Computed values

Crystal	Space group	Case	Theory	Remark	Result	experimental value
ordered Mg0.25Cd0.75O	Amm2, no. 38	(010) face, film thickness 4.3 Å	PBE+D3(BJ)	doubtful: it includes the strain energy of another functional's geometry	surface energy 2.20 J/m²	-
ordered Ga0.25Al0.75As	Cm, no. 8	-	LDA	-	shortest distance between two atoms 2.435 Å	-
Hf3 S1 Se3 Te4 Zr1	Cm, no. 8	-	r2SCAN+D3(BJ)	-	theoretical band gap 0.00 eV	-
fluorite-type CoSi2	-	neutral missing Si atom (VSi), silicon-rich, 24 atoms/cell	r²SCAN	doubtful: it includes the strain energy of another functional's geometry	defect formation energy 2.76 eV	-
ordered Mg0.25Zn0.75O	P3m1, no. 156	(11-20) face, film thickness 8.2 Å	PBEsol+D3(BJ)	doubtful: it includes the strain energy of another functional's geometry	surface energy 1.57 J/m²	-
TiSiC2	P63mc	-	optB88-vdW	-	mean electron mass 0.69 electron masses	-
α-MoSi2	I4/mmm, no. 139	-	PBEsol	-	volume 13.3 Å³ per atom	volume 13.42 Å³/atom (diffraction)
Ga1 In1 O4 Zn1	R3m, no. 160	N on the O site (NO) (next to 1 Ga and 3 In), 1 out of 16	HSE06	-	theoretical widest gap near the Fermi level 1.836 eV; theoretical gap between filled and empty levels 0.000 eV; net spin moment of the cell 1 μB; largest spin moment on one atom 0.562 μB	undoped Ga1 In1 O4 Zn1 (R-3m): band gap 3.27 eV (powder, optical gap)
ordered Ga0.2Al0.8P	R3m, no. 160	(11-20) face, film thickness 3.9 Å	PBE	-	surface energy 0.68 J/m²	-
Al3 Nb1 Pt2	Pmc21, no. 26	Cu on the Pt site (CuPt) (11-fold site), 1 out of 8	PBE	-	substitution energy 1.27 eV	-
Se	P3121, no. 152	-	rev-vdW-DF2	-	mean electron mass 0.10 electron masses	-
Li1 Na1 O6 Ta1 V1	R3, no. 146	-	PBE0	-	theoretical band gap 4.31 eV	-
Ti3S4	P63/m	(0001) surface, 8.4 Å film	PBEsol	-	work function 4.51 eV	-
Ge1 Pd1 Pt1 Si1	Pmn21, no. 31	(100) face, film thickness 7.2 Å	SevenNet-l3i5 (machine-learned potential)	-	surface energy 1.04 J/m²	-
Hf1 O8 Ti1 Zr2	I-42m, no. 121	vanadium on the Hf site, 1 out of 5	r²SCAN	doubtful	substitution energy 5.06 eV	-
Ag2 Ga1 Li1	Fm-3m, no. 225	(110) face, film thickness 4.4 Å	PBEsol	doubtful	density of states within about 0.2 eV of the Fermi level 0.363 states/eV per atom	-